First-principles data

hexagonal MoCrNi₂P₄ [P6̄m2] was studied in r²SCAN, where its largest site-resolved magnetic moment equals 1.24 Bohr magnetons, its spontaneous magnetization equals 0.00 T, its Fermi-level spin polarization magnitude equals 0.0 % and its energetic preference for ferromagnetism over the lowest-lying alternative ordering equals -15 meV per magnetic atom.
Within r²SCAN, monoclinic CrO₂ [C2/m] is found to have an E_form of -2.15 eV/atom. Experimentally, CrO2 (P42/mnm) has a formation enthalpy of -598 kJ/mol (298 K).
Within r2SCAN+U, MnF3 [C2/m] is found to have an atomic volume of 12.7 Å^3/atom. As measured, MnF3 (C2/c) has a volume of 12.55 Å³/atom (diffraction).
EuRu4Sb12 [Im-3] was studied in r²SCAN, where its calculated band gap Eg equals 0.00 eV. Experimentally, it has a band gap of 0 eV (filled skutterudite, a metal, no gap).
C15 TmPt₂ was studied in PBE (remark: 4f levels left out), where its calculated band gap Eg equals 0.00 eV.
AlPO4 [P-42m] was studied in HSE06, where its calculated lowest direct bandgap equals 7.57 eV.
ScMnGa [Imma] was studied in r²SCAN, where its E_form equals -0.46 eV/atom.
Within PBE+D3, N2S6O3 [P1] is found to have an E_form of -0.09 eV/atom.
Within PBE, β-HfNI is found to have a magnetization M of 0.00 μ_B/atom.
orthorhombic Nb₃Si [Cmcm] was studied in r²SCAN, where its atomic volume equals 17.1 Å^3/atom. Experimentally, Nb3Si (Pm-3m) has a volume of 18.79 Å³/atom (diffraction).
cubic V₂FeOs [Fm3̄m] was studied in r²SCAN, where its largest site-resolved magnetic moment equals 2.33 Bohr magnetons, its spontaneous magnetization equals 0.00 T, its Fermi-level spin polarization magnitude equals 0.0 % and its energetic preference for ferromagnetism over the lowest-lying alternative ordering equals -10.4 meV per magnetic atom.
tetragonal HfSiO₄ [I4₁/amd] was studied in r²SCAN, where its E_form equals -3.45 eV/atom. In experiments on HfSiO4 (I41/amd), the formation enthalpy is -2050.6 kJ/mol (hafnon (zircon structure), 298 K, drop solution calorimetry).
Within r²SCAN, hexagonal Na₂Pt₉Tl₈ [P6/mmm] is found to have an atomic volume of 20.8 Å^3/atom.
Within r²SCAN, orthorhombic Ce₂Al₃Sn₃ [Pmmm] is found to have an E_form of -0.44 eV/atom.
BaMoO3 [C2/c] was studied in r2SCAN+U, where its E_form equals -2.61 eV/atom. As measured, BaMoO3 (Pm-3m) has a formation enthalpy of -289 kcal/mol, or -2.506 eV/atom (298 K).
Within r²SCAN, orthorhombic EuRe₂B₆ [Immm] is found to have an atomic volume of 10.2 Å^3/atom.
Within r²SCAN, cubic TiMnRuSb [F4̄3m] is found to have a shear modulus of 118 GPa and a Young's modulus of elasticity of 301 GPa.
tetragonal EuHBr [P4/nmm] was studied in r²SCAN, where its density ρ equals 6.21 g/cm^3, its energy relative to the most stable decomposition products equals -36 meV/atom and its cohesive energy equals 3.51 eV/atom.
MnGeF7 [P21] was studied in r2SCAN+U+rVV10, where its density ρ equals 4.40 g/cm^3 and its energy relative to the most stable decomposition products equals 34 meV/atom.
tetragonal Cr₄Re₂B₃ [I4/mcm] was studied in r²SCAN, where its atomic volume equals 10.2 Å^3/atom.
monoclinic Cd₄SnBi₇ [P2] was studied in r²SCAN, where its magnetization M equals 0.00 μ_B/atom.
Within r2SCAN+U, orthorhombic Li₂VO₂(AsO₄) [Pna2₁] is found to have a Li capacity of the first oxidation step of 114 mAh/g and a Q_red (first step, Li uptake) of 57 mAh/g.
Within r2SCAN+rVV10, tetragonal CaBiO₂Br [I4mm] is found to have a magnetization M of 0.00 μ_B/atom.
orthorhombic NaAl₂F₇ [Imma] was studied in r²SCAN, where its magnetization M equals 0.00 μ_B/atom.
Within PBE, orthorhombic KLi₂Sb [Pmmn] is found to have a density ρ of 2.59 g/cm^3, an energy relative to the most stable decomposition products of -10 meV/atom and a cohesive energy of 2.27 eV/atom.
Within r2SCAN+rVV10, Rb2S3 [Cmc21] is found to have a K0 of 19 GPa.
Within r²SCAN, rhombohedral RbNdO₂ [R3̄m] is found to have an E_form of -2.80 eV/atom.
CsAs [P21/c] was studied in r2SCAN+rVV10, where its shear modulus equals 5 GPa and its Young's modulus of elasticity equals 13 GPa.
monoclinic Mn₃O₂S [Cc] was studied in PBE, where its density ρ equals 4.33 g/cm^3 and its cohesive energy equals 4.62 eV/atom.
orthorhombic CoMnO₂ [Pmc2₁] was studied in r2SCAN+U, where its density ρ equals 4.80 g/cm^3.
Sr2ZnIrO6 [P21/c] was studied in r²SCAN, where its atomic volume equals 12.4 Å^3/atom.
monoclinic KNa₂Ni₃O₆ [C2/m] was studied in r2SCAN+U, where its atomic volume equals 10.5 Å^3/atom.